| formula | symmetry | case | theory | remark | result | experiment |
|---|---|---|---|---|---|---|
| Rb6In3As5 | Cmce | - | r2SCAN+rVV10 | - | formation energy per atom -0.57 eV per atom | - |
| Li5SiSb4(111) surface | C2/m | - | r²SCAN | - | surface energy 0.36 J/m² | - |
| Cs2Ge2Te5 | C2/c | - | HSE | - | calculated band gap 1.69 eV | - |
| SrFe2Al4Si2 | P4/mmm | - | r²SCAN | - | net magnetization 0.00 μ_B/atom | - |
| TiTaO4 | P21/c | - | r²SCAN | - | mean atomic volume 11.3 Å3/atom | - |
| orthorhombic LaScO3 | Pnma | - | HSE | - | calculated minimum direct energy gap 5.85 eV | band gap 6.0 eV (onset of optical conductivity) |
| TaMo | P4/nmm | - | r²SCAN | - | net magnetization 0.00 μ_B/atom | - |
| CuNi6O12(112) surface | I41/amd | - | r²SCAN | - | surface energy 1.19 J/m² | - |
| LiCuPo | F-43m | - | HSE | without spin-orbit coupling | calculated band gap 0.43 eV | - |
| GeSe2 | Fdd2 | - | r2SCAN+rVV10 | - | modulus of elasticity in shear 13 GPa; E-modulus 32 GPa | GeSe2 (amorphous): shear modulus 10 GPa, Young's modulus 27.5 GPa |
| Ti3Fe4SiTe2 | P3m1 | - | HSE | - | calculated band gap 1.70 eV | - |
| MnCoSi4 | C2/m | - | r²SCAN | - | formation energy per atom -0.30 eV per atom | - |
| Na7BiMg2HgTeO12 | C2 | - | r²SCAN | - | incompressibility 87 GPa | - |
| DyTaN2 | Pnma | (110) surface | r²SCAN | - | surface energy 1.86 J/m² | - |
| PtBe2Al(100) surface | Fm-3m | - | r²SCAN | - | surface energy 1.09 J/m² | - |
| MgZn2O3 | Cmc21 | - | TASK | - | calculated E_g^dir − E_g (TASK) 0.00 eV | - |
| Cu4Al4Si7P12Se4 | P1 | - | HSE | - | net magnetization 0.00 μ_B/atom | - |
| Sn4MoO11 | P-1 | - | r²SCAN | - | modulus of elasticity in shear 83 GPa; E-modulus 213 GPa | - |
| Y2AuH4 | I4/mmm | - | r²SCAN | - | net magnetization 0.00 μ_B/atom | - |
| Ni2SiO6 | P-31m | - | r2SCAN+U+rVV10, without spin-orbit coupling, averaged at 300 K, over all directions | - | average hole effective mass 1.22 m₀ | - |
| Cr3BeSiB4 | Imm2 | - | GGA-PBEsol | - | formation energy per atom -0.46 eV per atom | - |
| KZr5N6 | P-6m2 | - | r²SCAN | - | crystal density 6.11 g/cm³; energy relative to the most stable decomposition products 15 meV per atom; cohesive energy 6.57 eV per atom; electronic DOS g(E_F) 0.19 per eV per atom | - |
| YGaAlSi | Cmcm | (130) surface | r²SCAN | - | electron work function 4.20 eV | - |
| CuAlTe2 | P-4m2 | carriers: electrons | a thermal average over PBEsol's bands (fitted to HSE06's, with spin-orbit coupling) | - | conduction-band conductivity mass m*_σ based on HSE06 band energies 0.238 m₀ | - |